Simulation summary

GFN1-xTB (tight binding) run on 2H-Ge, +1.6% biaxial strain in the (0001) plane finished: mean atomic volume = 25 Å3/atom; vs experiment: unstrained Ge (Fd-3m): volume = 22.63 Å³/atom (diffraction)
GGA-PBEsol run on tetragonal RhPtRuAl₃ (P4mm, no. 99) finished: B0 = 213 GPa
r²SCAN run on hexagonal Ir₂Si₃ (P6₃/mmc, no. 194) finished: mean atomic volume = 15 Å3/atom
GGA-PBEsol run on tetragonal PdAl₂Se₄ (I-42m, no. 121) finished: heat of formation = -0.5 eV atom⁻¹
HSE run on monoclinic BeCdZnTe₂Se (C2, no. 5) finished: calculated E_gap = 2.1 eV
GGA-PBEsol run on pyrite-type PtSb₂ (Pa-3, no. 205), -1.5% biaxial strain in the (001) plane (remark: without LO-TO splitting) finished: ω_max(Γ) = 201 cm^-1; vs experiment: unstrained PtSb2 (Pa-3): highest zone-centre phonon = 202 cm⁻¹ (single crystal, 295 K, far-infrared reflectivity)
DFT-LDA run on tetragonal BiSbOS₂ (P4/nmm, no. 129), -3% biaxial strain in the (001) plane finished: mean atomic volume = 19 Å3/atom
r2SCAN+rVV10 run on tetragonal Fr₂MnI₂Cl₄ (I4/mmm, no. 139), -1% biaxial strain in the (001) plane finished: calculated E_gap = 0.3 eV
PBEsol+D3(BJ) run on monoclinic CsSnF₂Br (Cm, no. 8), +0.75% uniaxial strain along [010] finished: mean atomic volume = 27 Å3/atom
r²SCAN run on orthorhombic RuPtO₄ (Cmmm, no. 65) finished: cell parameter a = 6.395 Å, b-axis length = 6.388 Å, lattice parameter c = 3.141 Å, ρ = 9.323 g cm⁻³, mean distance to the closest neighbouring atom = 1.966 Å, average bond length from Pt to its 6 closest atoms = 1.999 Å
GGA-PBEsol run on hexagonal Zr₄InB₂Se (P-6m2, no. 187) finished: B0 = 118 GPa
r2SCAN+D3(BJ) run on monoclinic NaLiMg₂I₆ (Cm, no. 8) (remark: doubtful) finished: mh* (harmonic average over directions) = 2.251 m_0